DFT results

According to GGA-PBEsol, TaCr$_4$C$_5$ (R$\bar{3}$m) (spins alternating (11-20) planes) has a theoretical density of 8.487 g/cm3 and an average nearest-neighbor distance of 2.033 Å. At the GGA-PBE level, Al3PAs2 (P3m1) shows a m$_e$* of 0.33 m₀. At the EAM (force field) level, PtCuAl$_4$ (P4/mmm) (remark: without LO-TO splitting) shows a top zone-centre optical mode of 331 cm-1. When unstrained NbO2 (I41/a) is measured, the volume is 11.72 Å³/atom (diffraction). According to r²SCAN, niobium(IV) oxide (NbO$_2$) (I4$_1$/amd) (-1% uniaxial strain along [110]) has a V/N of 12 A^3/atom. According to GGA-PBE, Fe14CoNi (Cmmm) (-0.5% biaxial strain in the (001) plane) has a density of states within about 0.4 eV of the Fermi energy of 0.859 states/eV per atom, a spin polarization around the Fermi energy of -6.02 %, a highest spin magnetic moment among all atomic sites of 2.531 Bohr magnetons, a strain energy of 0.771 meV atom⁻¹ and an avg. in-plane stress (+ = tension) of -1.686 GPa. According to MACE-MPA-0 (machine-learned potential), beta-LiAl (Fd-3m) (-1% biaxial strain in the (111) plane) has a V/N of 16 A^3/atom. At the GGA-PBEsol level, CoNiSi$_4$ (R$\bar{3}$m) (at 2.5 GPa) shows a lattice parameter along the a axis of 3.753 Å, a c-axis length of 18.43 Å, a theoretical density of 5.098 g/cm3, an average nearest-neighbor distance of 2.281 Å and a mean bond length between the Co site and its 8 nearest neighbours of 2.283 Å. At the GFN1-xTB (tight binding) level, wurtzite boron monophosphide (+1% biaxial strain in the (0001) plane) shows a lowest zone-center optical phonon frequency (negative if imaginary) of 191.4 cm-1. At the PBE+U level, Mg$_2$VO$_4$ (I4$_1$/amd) shows a formation energy of -2.8 eV/atom. According to GGA-PBEsol, InGa2AlO6 (Cm) (+0.8% biaxial strain in the (001) plane) has a lattice parameter along the a axis of 12.63 Å, a unit cell dimension b of 3.135 Å, a c-axis length of 5.877 Å, a theoretical density of 5.525 g/cm3, an average nearest-neighbor distance of 1.860 Å and a smallest first-neighbour distance of aluminum of 1.761 Å. At the GGA-PBEsol level, ordered CdS$_{0.5}$Se$_{0.5}$ (P4/mmm) shows an elastic constant C$_{44}$ of 30.27 GPa. According to PW91, YSc3Al2N6 (P3m1) (P3m1 order with 8% unlike pairs) (remark: doubtful: the gap is so narrow that the bands may be crossed or inverted) has a theoretical energy band gap of 0.1 eV. At the GGA-PBE level, Ba2TiSnO6 (P4mm) (+1% biaxial strain in the (001) plane) shows a strain energy of 2.224 meV atom⁻¹ and an avg. in-plane stress (+ = tension) of 2.682 GPa. According to r²SCAN+D3(BJ), H$_2$SeO$_3$ (P1) (at 2 GPa) has a hole effective mass m$_h$* harmonically averaged over directions of 2.123 m₀. At the LDA level, copper(II) sulphide (CuS) (Pmmn) shows a density of states within about 0.2 eV of the Fermi energy of 0.496 states/eV per atom and an average Fermi velocity of 4.670 10⁵ m/s. According to MACE-MPA-0 (machine-learned potential), VCo$_3$GeSi$_3$ (R3) has a formation energy of -0.4 eV/atom. At the MACE-MPA-0 (machine-learned potential) level, Mo$_2$Cr$_2$CN$_3$ (P$\bar{6}$m2) (P-6m2 order with 20% unlike pairs) shows a bulk modulus B$_0$ of 388 GPa. At the PBEsol+D3(BJ) level, a 2D sheet of InGa$_5$Te$_6$ shows a hole effective mass m$_h$* harmonically averaged over directions of 0.362 m₀. Experiment gives Al0.25Ga0.75N (alloy, P63mc) a band gap of 3.95 eV (film, 106 nm, 300 K, spectroscopic ellipsometry). According to HSE06@PBE, ordered Al$_{0.25}$Ga$_{0.75}$N (P3m1) has a theoretical minimum direct band gap of 3.655 eV. According to WC, BaCoSO (Cmcm) (+2% biaxial strain in the (100) plane) has a net magnetization of 0.7 μ_B/atom. According to PBE+D3(BJ), B2 LuAu (Pm-3m) has a density of states within about 0.2 eV of the Fermi energy of 0.478 states/eV per atom and an average Fermi velocity of 7.263 10⁵ m/s. According to GGA-PBE, Na$_2$TaNbO$_6$ (R3) (+1.5% uniaxial strain along [0001]) has a strain energy of 1.409 meV atom⁻¹ and a stress along the uniaxial loading direction (positive for tension) of 2.437 GPa. At the PW91 level, Zr4Mo5Fe3 (C2/m) (+2% uniaxial strain along [010]) shows a density of states within about 0.4 eV of the Fermi energy of 1.040 states/eV per atom. At the GGA-PBE level, Cd4SSeTe2 (Pm) (remark: doubtful: the gap is so narrow that the bands may be crossed or inverted) shows a theoretical energy band gap of 0.1 eV.